PET-MAD-S 1.6 (machine-learned potential) run on Li4MgZn3As4 in P-43m finished: mean lattice thermal conductivity at 300 K = 4.844 W/(m K), mean lattice thermal conductivity at 300 K with a single isotope of each element = 4.963 W/(m K)
DFT (PBEsol) run on BeZn2Te3 in Cmc2_1 (remark: doubtful) finished: mean lattice thermal conductivity at 300 K = 14.82 W/(m K), mean lattice thermal conductivity at 300 K with a single isotope of each element = 15.38 W/(m K)
PET-OMAD-S (machine-learned potential) run on Al6As5Sb in P-4m2, at 2 GPa finished: mean lattice thermal conductivity at 300 K = 32.21 W/(m K), lattice thermal conductivity across the c axis at 300 K = 35.89 W/(m K), lattice thermal conductivity along the c axis at 300 K = 24.86 W/(m K), mean lattice thermal conductivity at 300 K with a single isotope of each element = 32.43 W/(m K)
DFT (PBEsol) run on CdCN2 in R-3m finished: mean lattice thermal conductivity at 300 K = 6.314 W/(m K), lattice thermal conductivity along the c axis at 300 K = 7.770 W/(m K), mean lattice thermal conductivity at 300 K with a single isotope of each element = 6.365 W/(m K)
PET-MAD-S 1.6 (machine-learned potential) run on perovskite KMgF3 in Pm-3m, +3.38% shear strain between [001] and [110] finished: mean lattice thermal conductivity at 300 K = 7.629 W/(m K), mean lattice thermal conductivity at 300 K with a single isotope of each element = 7.702 W/(m K); vs measured: unstrained KMgF3 (Pm-3m): thermal conductivity 10 W/(m K) (295 K)
r2SCAN meta-GGA run on LiZrRhSn in F-43m finished: mean lattice thermal conductivity at 300 K = 14.37 W/(m K), mean lattice thermal conductivity at 300 K with a single isotope of each element = 15.76 W/(m K)
PET-OMat-S (machine-learned potential) run on In2GaP2Sb in I-4m2, pressurized to 2 GPa finished: mean lattice thermal conductivity at 300 K = 8.353 W/(m K), lattice thermal conductivity across the c axis at 300 K = 10.08 W/(m K), mean lattice thermal conductivity at 300 K with a single isotope of each element = 8.423 W/(m K)
PET-OMAD-S (machine-learned potential) run on Ga2Al3N5 in I4/mmm, pressurized to 8 GPa finished: mean lattice thermal conductivity at 300 K = 29.60 W/(m K), lattice thermal conductivity across the c axis at 300 K = 31.94 W/(m K), mean lattice thermal conductivity at 300 K with a single isotope of each element = 29.80 W/(m K)
PET-MAD-S 1.6 (machine-learned potential) run on Sn3Si in P-4m2 (remark: metallic, and in good metals electrons carry most of the heat; the lattice part leaves out scattering by electrons, so may be too high) finished: mean lattice thermal conductivity at 300 K = 17.09 W/(m K), lattice thermal conductivity across the c axis at 300 K = 18.30 W/(m K), lattice thermal conductivity along the c axis at 300 K = 14.67 W/(m K), mean lattice thermal conductivity at 300 K with a single isotope of each element = 18.16 W/(m K)
PET-OMat-S (machine-learned potential) run on double perovskite Ba2ScNbO6 in Fm-3m, at 4 GPa finished: mean lattice thermal conductivity at 300 K = 6.446 W/(m K), mean lattice thermal conductivity at 300 K with a single isotope of each element = 6.462 W/(m K)
PET-OMat-S (machine-learned potential) run on MgS in P42/mnm finished: mean lattice thermal conductivity at 300 K = 16.73 W/(m K), lattice thermal conductivity across the c axis at 300 K = 15.10 W/(m K), lattice thermal conductivity along the c axis at 300 K = 20.00 W/(m K), mean lattice thermal conductivity at 300 K with a single isotope of each element = 17.24 W/(m K)
PET-OMAD-S+D3(BJ) (machine-learned potential) run on GeSiC2 in P-6m2, pressurized to 1.5 GPa finished: mean lattice thermal conductivity at 300 K = 20.87 W/(m K), lattice thermal conductivity across the c axis at 300 K = 30.43 W/(m K), lattice thermal conductivity along the c axis at 300 K = 1.743 W/(m K), mean lattice thermal conductivity at 300 K with a single isotope of each element = 21.63 W/(m K)
PET-OMat-S+D3(BJ) (machine-learned potential) run on fluorite CeO2, -1% (001) biaxial strain finished: mean lattice thermal conductivity at 300 K = 16.95 W/(m K), lattice thermal conductivity across the c axis at 300 K = 16.59 W/(m K), lattice thermal conductivity along the c axis at 300 K = 17.68 W/(m K), mean lattice thermal conductivity at 300 K with a single isotope of each element = 16.98 W/(m K); vs measured: unstrained CeO2 (Fm-3m): thermal conductivity 0.117 W/(cm K) (ceramic, 320.3 K, sintered, density 6.20 g/cm3), thermal conductivity 12.1 W/(m K) (typical insulator ceramic)
PET-OMat-S+D3(BJ) (machine-learned potential) run on HfOSe in P4/nmm finished: mean lattice thermal conductivity at 300 K = 10.55 W/(m K), lattice thermal conductivity across the c axis at 300 K = 12.76 W/(m K), lattice thermal conductivity along the c axis at 300 K = 6.127 W/(m K), mean lattice thermal conductivity at 300 K with a single isotope of each element = 10.87 W/(m K)
r2SCAN meta-GGA run on GaB2NP2 in P3m1 (remark: doubtful) finished: mean lattice thermal conductivity at 300 K = 126.8 W/(m K), lattice thermal conductivity along the c axis at 300 K = 76.19 W/(m K), mean lattice thermal conductivity at 300 K with a single isotope of each element = 137.9 W/(m K)
r2SCAN meta-GGA run on CdZn3Se3Te in R3m (remark: doubtful) finished: mean lattice thermal conductivity at 300 K = 7.010 W/(m K), lattice thermal conductivity across the c axis at 300 K = 7.119 W/(m K), lattice thermal conductivity along the c axis at 300 K = 6.793 W/(m K), mean lattice thermal conductivity at 300 K with a single isotope of each element = 7.203 W/(m K)
DFT (PBEsol) run on GaSb finished: mean lattice thermal conductivity at 300 K = 31.86 W/(m K), mean lattice thermal conductivity at 300 K with a single isotope of each element = 32.72 W/(m K); vs measured: thermal conductivity 0.33 W/(cm K) (zincblende)
r2SCAN meta-GGA run on MgCd2Se3 in Cmc21 finished: mean lattice thermal conductivity at 300 K = 4.478 W/(m K), mean lattice thermal conductivity at 300 K with a single isotope of each element = 4.566 W/(m K)
DFT (PBEsol) run on tetragonal zircon BiVO4 in I41/amd finished: mean lattice thermal conductivity at 300 K = 2.500 W/(m K), lattice thermal conductivity across the c axis at 300 K = 2.145 W/(m K), lattice thermal conductivity along the c axis at 300 K = 3.209 W/(m K), mean lattice thermal conductivity at 300 K with a single isotope of each element = 2.501 W/(m K); vs measured: BiVO4 (C2/c): thermal conductivity 1.74 W/(m K) (polycrystal, 96% dense, 295 K, laser flash diffusivity with DSC heat capacity)
r2SCAN meta-GGA run on Si in P2_1/m, pressurized to 2 GPa (remark: doubtful: two programs disagree under PBEsol) finished: mean lattice thermal conductivity at 300 K = 59.60 W/(m K), mean lattice thermal conductivity at 300 K with a single isotope of each element = 61.80 W/(m K); vs measured: Si (diamond cubic, Fd-3m) at ambient pressure: thermal conductivity 150 W/(m K) (300 K)
PET-OMat-S (machine-learned potential) run on Al2PSb in P3m1, under uniaxial strain of -3% in the [11-20] direction finished: mean lattice thermal conductivity at 300 K = 24.06 W/(m K), lattice thermal conductivity across the c axis at 300 K = 27.09 W/(m K), lattice thermal conductivity along the c axis at 300 K = 18.00 W/(m K), mean lattice thermal conductivity at 300 K with a single isotope of each element = 24.41 W/(m K)
PET-MAD-S 1.6 (machine-learned potential) run on 8H-SiC in P63mc, -1.5% uniaxial strain along [0001] finished: mean lattice thermal conductivity at 300 K = 359.4 W/(m K), lattice thermal conductivity across the c axis at 300 K = 406.4 W/(m K), lattice thermal conductivity along the c axis at 300 K = 265.6 W/(m K), mean lattice thermal conductivity at 300 K with a single isotope of each element = 398.8 W/(m K); vs measured: SiC (6H, P63mc): thermal conductivity 4.9 W/(cm K) (single crystal, in the basal plane, 300 K, n-type, N impurity 1e17 per cm3, longitudinal heat flow); unstrained SiC (4H, P63mc): thermal conductivity 345 W/(m K) (single crystal, along c, 300 K, semi-insulating); unstrained SiC (phase not stated): thermal conductivity 4.9 W/(cm K), or 490 W/(m K) (300 K)
r2SCAN meta-GGA run on Li2LaAlO4 in I-42m finished: mean lattice thermal conductivity at 300 K = 5.278 W/(m K), lattice thermal conductivity across the c axis at 300 K = 5.800 W/(m K), lattice thermal conductivity along the c axis at 300 K = 4.233 W/(m K), mean lattice thermal conductivity at 300 K with a single isotope of each element = 5.295 W/(m K)
PET-MAD-S 1.6 (machine-learned potential) run on ScAl5N6 in P-4m2, -1.6% biaxial strain in the (110) plane finished: mean lattice thermal conductivity at 300 K = 116.8 W/(m K), lattice thermal conductivity across the c axis at 300 K = 145.4 W/(m K), lattice thermal conductivity along the c axis at 300 K = 59.77 W/(m K), mean lattice thermal conductivity at 300 K with a single isotope of each element = 117.0 W/(m K)